At the BLYP level, cubic Bi₁₂TiO₂₀ in I23, cubic shows a second-order elastic constant C33 of 79.3 GPa, a second-order elastic constant C44 of 10.2 GPa and a second-order elastic constant C66 of 10.2 GPa. In experiments on Bi12TiO20 (I23), the C44 is 25 GPa (295 K, piezoelectric resonance).